First-principles data

AM05 gives rhombohedral Ta5Mo3 (space group #155) a density of states within about 0.2 eV of the Fermi level of 1.058 states/eV per atom. DFT (PBEsol) gives rhombohedral CdMnSe2 (space group #166) (-1.2% (0001) biaxial strain) a strain normal to the (0001) plane of 1.234 %. r²SCAN+rVV10 gives Ga4PAs2Sb (space group Pmm2) (remark: doubtful: it includes the strain energy of another functional's geometry) an energy of formation of -0.35 eV/atom. HSE06 hybrid DFT gives trigonal HgZnS2 (space group #156) a calculated smallest direct gap of 1.516 eV. DFT (PBEsol) gives trigonal CoPtNi (space group #156) a lattice constant a of 2.618 Å, a lattice constant c of 6.212 Å, a density of 14.08 g/cm³ and a mean distance to the nearest neighbour of 2.482 Å. r2SCAN meta-GGA gives tetragonal In2AlN3 (space group #119) a mean electron mass of 0.12 m_e. DFT (PBEsol) predicts that monoclinic Hf2Zr5N7 (space group #12) (ordering with C2/m symmetry, 38% of pairs unlike) has a volume of 11.7 Å³/atom. PET-OMat-S (machine-learned potential) gives Ag5NiSn2 (space group Pmm2) (+1% uniaxial strain along [100]) a volume of 18.3 Å³/atom. B3LYP predicts that wurtzite lithium fluoride has a calculated band gap of 10.36 eV. Experiment gives LiF (rock-salt, Fm-3m) a band gap of 14.0 eV (approximate). TPSS predicts that trigonal Hf2VCN2 (space group #164) (remark: doubtful) has a calculated band gap of 0.00 eV. r2SCAN meta-GGA predicts that monoclinic Na2H3CO4F (space group #11) ((010) biaxial strain, ε∥ = +2%, ε⊥ = 0) has an energy relative to the unstrained cell of 2.201 meV/atom and a mean in-plane stress, positive in tension of 2.280 GPa. DFT (PBE) predicts that TaC (space group P-62m) has an elastic constant C33 of 531.2 GPa and an elastic constant C44 of 127.7 GPa. DFT-LDA gives Al5Cl9 (space group R-3c) (at 6 GPa) a mean electron mass of 0.43 m_e. vdW-DF gives tetragonal MoZrN2 (space group #123) a volume of 11.6 Å³/atom. PET-MAD-S 1.6 (machine-learned potential) gives tetragonal RuPd2NiGe2 (space group #115) (-0.5% (001) biaxial strain) a volume of 14.3 Å³/atom. DFT (PBE) gives α-sodium metaaluminate (uniaxial [1-100] strain of -0.5%) (remark: doubtful) a hole mass (harmonic mean over directions) of 1.058 m_e. DFT (PBEsol) gives rock-salt scandium monophosphide (space group #225) (at p = 16 GPa) a lattice constant a of 5.042 Å, a density of 3.934 g/cm³, a mean distance to the nearest neighbour of 2.521 Å, a shortest distance from P to its first shell of neighbours of 2.521 Å, a longest distance from P to its first shell of neighbours of 2.521 Å and a change in volume of -11.45 %. In the lab, ScP (Fm-3m) at ambient pressure shows a = 5.312 Å (X-ray diffraction) and a density of 3.28 g/cm³ (X-ray). LDA (VWN) predicts that orthorhombic CdZnSeS (space group #25) (-2% (001) biaxial strain) has a calculated smallest direct gap of 0.596 eV. When Cd0.5Zn0.5S0.5Se0.5 (wurtzite, P63mc) is measured, the band gap is 2.43 eV (film, 300 K, optical transmission). MACE-MPA-0 (machine-learned potential) gives cubic KLaZrRuO6 (space group #216) (remark: without LO-TO splitting) a top optical phonon of 772 cm-1. SevenNet-0 (machine-learned potential) gives orthorhombic BaSrZr2O6 (space group #38) (uniaxial strain ∥ [001]: +2.4%, transverse dimensions constant) an energy relative to the unstrained cell of 5.793 meV/atom and a uniaxial stress, positive in tension of 4.936 GPa. MACE-MPA-0 (machine-learned potential) predicts that Ni4In5Ga3 (space group P-43m) has a lowest optical phonon at the zone centre (negative if imaginary) of 65.55 cm⁻¹. DFT (PBE) gives cubic LaGaO3 (lanthanum gallium oxide) (space group #221) a mean electron mass of 0.63 m_e. DFT (PBE) gives LiVBr4 (space group I41md) a largest spin moment on one atom of 1.854 μB. r2SCAN meta-GGA predicts that fcc ruthenium metal has a bulk modulus of 333 GPa. Experiment gives Ru (hcp, P63/mmc) a bulk modulus of 348 GPa (powder, 300 K, diamond-anvil cell x-ray diffraction). r2SCAN meta-GGA gives rhombohedral InAlPAs (space group #160) (remark: without LO-TO splitting) a top optical phonon of 377 cm-1. DFT (PBEsol) gives rutile-type CaBr2 (space group P42/mnm) (-2% uniaxial strain along [110]) a static permittivity of 7.7. PW91 gives CoAu2In3 (space group P3m1) a calculated band gap of 0.00 eV. GW (G0W0 from PBE) predicts that wurtzite ZnSe (space group P63mc) has a calculated band gap of 2.36 eV. When ZnSe (P63mc) is measured, the band gap is 2.8 eV (wurtzite). PBE0 predicts that orthorhombic zinc silicon nitride has a calculated smallest direct gap of 5.921 eV. DFT (PBEsol) predicts that trigonal Cd4Mg2S3Se3 (space group #156) has a density of 4.489 g/cm³, a mean distance to the nearest neighbour of 2.534 Å, a lattice constant a of 4.176 Å, a lattice constant c of 20.37 Å and a mean distance from the Mg site to its 4 nearest neighbours of 2.538 Å. PBE0@PBE gives beta-germanium(IV) nitride (space group #176) a calculated band gap of 4.01 eV. DFT (PBEsol) gives hexagonal Zn2Al2O5 (space group #194) a mean electron mass of 0.30 m_e.